Calculations on lead(II) zirconate (PbZrO3) (space group No. 221) (keeping the PbTiO3 lattice) with LDA yield a hole mass (harmonic mean over directions) of 0.379 m_e. With RPBE+D3, we obtain for strontium metaplumbate (SrPbO3) (space group No. 63) (remark: doubtful: it includes the strain energy of another functional's geometry) an energy of formation of -1.65 eV/atom. In experiments on SrPbO3 (Pnma), the formation enthalpy is -949.4 kJ/mol (powder, 298.15 K, isoperibol solution calorimetry in 6M HCl). Calculations on ZnCdS2 (space group No. 186) ((10-10) biaxial strain, ε = -2%) with PBE0@PBE yield a computed band gap of 3.18 eV. With PBE, we obtain for Ni2AuCoSi4 (space group No. 6) a density of states within about 0.2 eV of the Fermi level of 0.294 states/eV per atom. Calculations on W2S3Se (space group No. 156) with LDA (remark: doubtful: it includes the strain energy of another functional's geometry) yield an energy of formation of -0.91 eV/atom. With PBEsol, we obtain for Hf2YLaO7 (space group No. 74) ((100) biaxial strain, ε = -1%) a hole mass (harmonic mean over directions) of 0.749 m_e, an energy relative to the unstrained cell of 3.051 meV/atom and a mean in-plane stress, positive in tension of -3.511 GPa. Calculations on AgCuBr2 (space group No. 115) with AM05 yield a computed smallest direct gap of 0.465 eV. With PET-MAD-S 1.6 (machine-learned potential), we obtain for Zn2MgPAs (space group No. 156) an energy of formation of -0.45 eV/atom. With PBE, we obtain for GeSi4 (space group No. 160) (-1% uniaxial strain parallel to [0001]) a volume of 20.9 Å³/atom. Calculations on GeSi3 (space group No. 12) (at p = 2 GPa) with r2SCAN yield a volume of 20.3 Å³/atom. Calculations on yttrium monoaluminate (YAlO3) (space group No. 140) with PBE0@PBE yield a computed smallest direct gap of 6.295 eV. Calculations on MnKCsF6 (space group No. 216) with PBE0 yield a largest spin moment on one atom of 2.884 μB. With PBE, we obtain for a freestanding sheet of Sn3ZrS8 (-0.75% in-plane uniaxial strain perpendicular to the shortest lattice vector) a transverse strain in the plane of 0.171 %. With PET-OMat-S (machine-learned potential), we obtain for SiSn (space group No. 160) ((0001) biaxial strain, ε = -0.5%) a volume of 27.6 Å³/atom. Calculations on Ga2SeS (space group No. 187) (P-6m2 configuration, 0% heteroatomic pairs) with r2SCAN (remark: doubtful: it includes the strain energy of another functional's geometry) yield an energy of formation of -0.73 eV/atom. Calculations on HfO2 (space group P3121) with PBE yield an energy of formation of -3.34 eV/atom. In the lab, HfO2 (monoclinic, P21/c) shows a formation enthalpy of -1144.7 kJ/mol, or -3.9547 eV/atom (298 K). Calculations on ZnHgS2 (space group No. 8) ((010) biaxial strain, ε = +0.75%) with PBE0@PBE yield a computed band gap of 2.06 eV. Calculations on LiBaF3 (space group Pm-3m) with r2SCAN yield an energy of formation of -3.80 eV/atom. Calculations on KScZr2O6 (space group Pmm2) (at 3 GPa) with vdW-DF2 (remark: doubtful) yield a hole mass (harmonic mean over directions) of 2.173 m_e. With PBE, we obtain for NbSnH4 (space group No. 166) a density of states within about 0.2 eV of the Fermi level of 0.413 states/eV per atom. With LDA, we obtain for Cd2SSe (space group No. 123) (at p = 4 GPa) a volume of 19.6 Å³/atom. With PBEsol, we obtain for HgCdSSe (space group No. 160) a lattice constant a of 4.235 Å, a lattice constant c of 20.71 Å, a density of 6.566 g/cm³, a mean distance to the nearest neighbour of 2.560 Å, a shortest distance from S to its first shell of neighbours of 2.526 Å and a longest distance from S to its first shell of neighbours of 2.569 Å. Calculations on Cd6Te5Se (space group No. 157) (+2.4% biaxial strain in (0001), no Poisson relaxation) with HSE06@PBE yield a computed smallest direct gap of 1.098 eV. Calculations on calcite-type scandium orthoborate (space group No. 167) with HSEsol yield a computed smallest direct gap of 6.329 eV.